Simulation summary

| Crystal | Space group | System | Functional | Remark | Result | experiment |
|---|---|---|---|---|---|---|
| monoclinic Co<sub>2</sub>InSb | C2/m | biaxially strained by -4.5% in the (100) plane, cell otherwise fixed | PBEsol | - | density of states within about 0.2 eV of the Fermi level 0.794 states/eV per atom; energy relative to the unstrained cell 75.96 meV/atom; mean in-plane stress, positive in tension -18.71 GPa | - |
| tetragonal Sn<sub>3</sub>Se<sub>2</sub>Te | I4/mmm | ε<sub>biax</sub> = +2% in the (100) plane | PBEsol | - | lattice constant c 18.55 Å; density 6.211 g/cm³; mean distance to the nearest neighbour 3.009 Å; shortest distance from Se to its first shell of neighbours 2.992 Å; longest distance from Se to its first shell of neighbours 3.079 Å; strain normal to the (100) plane -1.647 % | - |
| ZrTa3Si4 | Pmm2 | - | WC | - | density of states within about 0.2 eV of the Fermi level 0.446 states/eV per atom | - |
| monoclinic EuZrC<sub>4</sub> | C2/m | - | PBEsol | - | density 6.310 g/cm³; mean distance to the nearest neighbour 1.673 Å; lattice constant a 7.347 Å; lattice constant b 3.514 Å; lattice constant c 6.790 Å; β of the conventional cell 119.0 ° | - |
| Na4CaTe2Cl2 | I4/mmm | - | PBE | - | hole mass (harmonic mean over directions) 0.625 m_e | - |
| rhombohedral CdSnO<sub>2</sub> | R3m | - | PBE | - | density 6.357 g/cm³; mean distance to the nearest neighbour 2.204 Å; lattice constant a 3.887 Å; lattice constant c 15.76 Å; mean distance from the Sn site to its 4 nearest neighbours 2.211 Å | - |
| monoclinic niobium dioxide | C2/m | - | WC | - | volume 13.4 Å³ per atom | NbO2 (I41/a): volume 11.72 Å³/atom (diffraction) |
| delafossite silver chromite | - | - | r2SCAN | without LO-TO splitting | highest zone-center phonon 638 cm⁻¹ | - |
| Pt2AuAg | P2/m | - | PET-OMat-S (machine-learned potential) | - | volume 16.5 Å³ per atom | - |
| Ga2PAs | P3m1 | at 4.5 GPa | PBE+D3(BJ) | - | calculated smallest direct gap 1.098 eV | GaP0.5As0.5 (alloy, F-43m): smallest direct gap 2.04 eV (polycrystal, 1e+17 carriers per cm³, 300 K, electroreflectance) |
| monoclinic MgZn<sub>7</sub>O<sub>8</sub> | Cm | - | PBE+D3(BJ) | - | volume 12.0 Å³ per atom | - |
| CdMg3S2Se2 | P3m1 | at 8 GPa | GLLB-SC | - | calculated smallest direct gap 3.542 eV | - |